HfTi2PtAu2Al3 (space group Amm2) was studied in PBEsol+DMFT, where its maximum PM-phase persistent d-shell moment equals 0.162 Bohr magnetons, its largest unscreened (instantaneous) d-shell local moment equals 1.625 Bohr magnetons and its QP mass enhancement equals 1.144.
LiS3Ta (space group R3c) was studied in r2SCAN+D3(BJ)-ATM (remark: doubtful), where its ⟨ε∞⟩ equals 12.31 and its orientationally averaged refractive index in the long-wavelength limit equals 3.508.
Within PET-OMAD-S (machine-learned potential), TaW4 (space group R-3m) (+2% isotropic strain within the (11-20) plane) is found to have a volume of 16.4 Å³/atom.
SnZnS2 (space group R3m) was studied in rev-vdW-DF2 (remark: without LO-TO splitting), where its ω_max(Γ) equals 340 cm-1.
AuBaSnZn2 (space group I4mm) was studied in HISS, where its volume equals 24.3 Å³/atom.
Zr2SSe2Te (space group P3m1) was studied in rev-vdW-DF2, where its calculated E_gap equals 0.00 eV.
Ag4Al (space group C2/m) was studied in r²SCAN, where its average Al-site bond length (12 nearest neighbors) equals 2.867 Å.
Within GGA-PBEsol, Al2PSb (space group R3m) is found to have a lowest Γ-point phonon frequency excluding acoustic modes (imaginary reported as negative) of 69.22 cm-1, a lattice thermal conductivity (κxx + κyy + κzz)/3 at 300 K of 29.05 W/(m·K), a lattice thermal conductivity perpendicular to the c axis at 300 K of 32.08 W/(m·K), a κL along the c axis at 300 K of 22.99 W/(m·K) and an orientation-averaged phonon thermal conductivity at 300 K for isotopically pure material of 29.55 W/(m·K).
Within rVV10, InScTe3 (space group Cmc2_1) is found to have an enthalpy of formation of -0.71 eV atom⁻¹.
Ag4BaCaSi4 (space group Cmmm) was studied in MACE-MPA-0 (machine-learned potential), where its bulk elastic modulus equals 69 GPa.
Cd7S6Se (space group R3m) was studied in GGA-PBEsol, where its electron effective mass m* equals 0.10 m₀.
When unstrained InSe (P-6m2) is measured, the band gap is 1.31 eV (4 K, near-band-edge photoluminescence peak). Within rev-vdW-DF2, epsilon-indium monoselenide (space group P-6m2) (uniaxial strain ∥ [0001]: -1%) (remark: doubtful: the gap is so narrow that the bands may be crossed or inverted) is found to have a calculated E_gap of 0.07 eV.
Within SevenNet-l3i5 (machine-learned potential), Cd2Gd2Ge4NiPt (space group C222) is found to have a bulk elastic modulus of 95 GPa.
Within r²SCAN, Ac2Br2SSe (space group P-4m2) is found to have a volume of 33.3 Å³/atom.
F6NO2Ru (space group Cmmm) (under an applied pressure of 6 GPa) was studied in rVV10, where its lowest Γ-point phonon frequency excluding acoustic modes (imaginary reported as negative) equals -52.29 cm-1.
Sc2InAlN4 (space group Cmmm) (-3% biaxial strain in the (100) plane) was studied in r²SCAN, where its longest Sc–neighbour distance in the first coordination sphere equals 2.206 Å and its out-of-plane strain normal to (100) equals 1.624 %.
Be2OTe (space group Cmmm) was studied in r²SCAN (remark: doubtful), where its electron effective mass m* equals 0.30 m₀.
Within r²SCAN, Cs2AgTaSe4 (space group Fddd) (+2% uniaxial strain along [010]) is found to have a lowest Γ-point phonon frequency excluding acoustic modes (imaginary reported as negative) of 13.26 cm-1.
Within r2SCAN+rVV10, Hf6N2O (space group P-31m) is found to have a density of states within about 0.2 eV of the Fermi energy of 0.515 states/eV per atom.
BaLaZn2Si2 (space group P-3m1) was studied in GGA-PBEsol, where its bulk elastic modulus equals 64 GPa.
Ge6NbTa2 (space group C222) was studied in vdW-DF3-opt2, where its density of states within about 0.2 eV of the Fermi energy equals 0.397 states/eV per atom.
Pt5Zn (space group C2/m) was studied in rVV10, where its density of states within about 0.2 eV of the Fermi energy equals 0.958 states/eV per atom.
In2Ni (space group P4/mmm) was studied in AM05, where its volume equals 19.2 Å³/atom.
LuBiO4 (space group C2/c) was studied in SevenNet-l3i5 (machine-learned potential), where its volume equals 13.0 Å³/atom.